DFT results

formula	space group	case	functional	remark	result	measured
θ-alumina	C2/m, no. 12	[001]–[010] shear strain: +3.38%	vdW-DF2	-	energy relative to the unstrained cell 1.913 meV/atom; shear stress 1.760 GPa	-
silicon diselenide	Ibam, no. 72	-	vdW-DF-cx	-	volume 28.0 Å³ per atom	volume 28.25 Å³/atom (diffraction)
Bi2RuAlO6	P4/mmm, no. 123	-	r2SCAN	-	formation energy -1.47 eV per atom	-
GeS	R3m	-	PBE	-	density 4.142 g/cm³; mean distance to the nearest neighbour 2.554 Å; lattice constant a 3.809 Å; mean distance from the S site to its 3 nearest neighbours 2.554 Å	GeS (amorphous): density 3.31 g/cm³ (freshly precipitated powder)
CdZnS2	P-4m2, no. 115	-	LDA	-	calculated band gap 1.36 eV	-
Pt8Ge3Si5	Pm, no. 6	-	PET-OMAD-S (machine-learned potential)	-	shear modulus (Hill average) 58.89 GPa; Young's modulus (Hill average) 158.9 GPa; Poisson's ratio (Hill average) 0.349; longitudinal speed of sound in a polycrystal 4.428 km/s; transverse speed of sound in a polycrystal 2.131 km/s; elastic Debye temperature 286.9 K	-
Na2SrSnO4	P-6m2, no. 187	under uniaxial strain of -0.8% in the [0001] direction	HSE06@PBE	-	calculated band gap 1.67 eV	-
In2GaSb3	Imm2, no. 44	-	revPBE	doubtful: it includes the strain energy of another functional's geometry	formation energy -0.16 eV per atom	-
Al4HfZrC5	R3m	-2% biaxial strain in the (0001) plane	r2SCAN	-	volume 11.5 Å³ per atom	-
ruthenium diselenide	Pnnm, no. 58	-	PBEsol	-	shear modulus (Hill average) 88.27 GPa; Young's modulus (Hill average) 221.3 GPa; Poisson's ratio (Hill average) 0.254; longitudinal speed of sound in a polycrystal 5.790 km/s; transverse speed of sound in a polycrystal 3.327 km/s	-
Al3P2As	P3m1	-	PBEsol	-	hole mass (harmonic mean over directions) 0.308 m_e; shear modulus (Hill average) 43.61 GPa; Young's modulus (Hill average) 111.1 GPa; elastic constant C11 148.6 GPa; elastic constant C12 52.98 GPa	-
Fe2CoPt2Ir3	Pmm2	-	PET-OMat-S (machine-learned potential)	-	shear modulus (Hill average) 125.1 GPa; Young's modulus (Hill average) 253.6 GPa	-
Ba2HfZrO6	P4/mmm, no. 123	+2.25% strain along [001], no Poisson relaxation	PET-MAD-S 1.6+D3(BJ) (machine-learned potential)	-	energy relative to the unstrained cell 7.022 meV/atom; uniaxial stress, positive in tension 6.559 GPa	-
GeHgSTe	P4/mmm, no. 123	-	PBE	-	density of states within about 0.2 eV of the Fermi level 0.260 states/eV per atom; mean Fermi velocity 7.059 10⁵ m/s	-
La2YAl3O9	Cmmm, no. 65	under biaxial strain of +3% in the (001) plane	PBE	-	energy relative to the unstrained cell 20.15 meV/atom; mean in-plane stress, positive in tension 9.698 GPa	-
Ta2TiC3	P-3m1	on the lattice of Hf2TiC3	PBEsol	-	density of states within about 0.2 eV of the Fermi level 0.343 states/eV per atom	-
rock-salt lanthanum arsenide	Fm-3m, no. 225	-	PBEsol	-	lattice constant a 6.110 Å; density 6.226 g/cm³; mean distance to the nearest neighbour 3.055 Å; shortest distance from La to its first shell of neighbours 3.055 Å; longest distance from La to its first shell of neighbours 3.055 Å	a = 6.13 Å (NaCl type (B1))
CsRbPdIBr5	Imm2	+3% shear strain between [010] and [100]	HSE06@PBE	-	calculated smallest direct gap 1.133 eV	-
Pb3Ge2Sn	P3m1, no. 156	-	PET-OMAD-S (machine-learned potential)	-	shear modulus (Hill average) 11.57 GPa; Young's modulus (Hill average) 31.45 GPa; elastic constant C11 52.22 GPa; elastic constant C12 28.23 GPa; elastic constant C13 27.98 GPa; elastic constant C33 63.32 GPa	-
tetragonal zinc fluoride	-	+3% strain along [001], no Poisson relaxation	PBE	doubtful	hole mass (harmonic mean over directions) 1.702 m_e	-
SrHgF3	R3c	-	PBEsol	-	density 6.106 g/cm³; mean distance to the nearest neighbour 2.424 Å; lattice constant a 6.315 Å; lattice constant c 16.31 Å; mean distance from the Sr site to its 6 nearest neighbours 2.419 Å	-
La2CoSnO6	P4/mmm, no. 123	P = 9 GPa	PET-OMat-S (machine-learned potential)	-	volume 12.4 Å³ per atom	-
LiNbO2	P63/mmc	+1% biaxial strain in the (0001) plane	PBEsol	-	volume 9.6 Å³ per atom	unstrained LiNbO2 (P63/mmc): volume 9.66 Å³/atom (diffraction)
Bi2Te2ClI	P3m1, no. 156	-	optB88-vdW	-	calculated band gap 0.98 eV	-
B3PAsSb	P3m1, no. 156	-	B3PW91	-	calculated smallest direct gap 2.758 eV	-
Pt2Ni3Ge2Si3	P3m1, no. 156	P = 6 GPa	PBEsol	-	density of states within about 0.2 eV of the Fermi level 0.437 states/eV per atom	-
Li2BiNbO6	Amm2, no. 38	under uniaxial strain of -3% in the [010] direction	PBE	doubtful: the gap is so narrow that the bands may be inverted	mean electron effective mass 0.65 electron masses	-
In3Cu5O4	Cm, no. 8	under biaxial strain of -3% in the (010) plane	revPBE	doubtful: the average over energy may be far from the value at the Fermi level itself, and can even change the other way	density of states within about 0.4 eV of the Fermi level 0.190 states/eV per atom	-
HfSi5C5Sn	P3m1, no. 156	-	PET-OMat-S (machine-learned potential)	-	volume 13.2 Å³ per atom	-
ZnLa2P2Te	P-6m2, no. 187	(0001) plane strained biaxially by +1.5%, remaining dimensions unchanged	PBE	-	lowest optical phonon at the zone centre (negative if imaginary) 32.82 cm⁻¹	-
SnSi5C6	Cm, no. 8	under biaxial strain of -1.2% in the (001) plane	MACE-MPA-0 (machine-learned potential)	-	energy relative to the unstrained cell 4.083 meV/atom; mean in-plane stress, positive in tension -4.828 GPa	-
Li2Zn	P6/mmm, no. 191	-	LDA	-	elastic constant C13 11.84 GPa; elastic constant C33 114.8 GPa; elastic constant C44 11.76 GPa; Poisson's ratio (Hill average) 0.262; longitudinal speed of sound in a polycrystal 4.623 km/s; transverse speed of sound in a polycrystal 2.627 km/s	-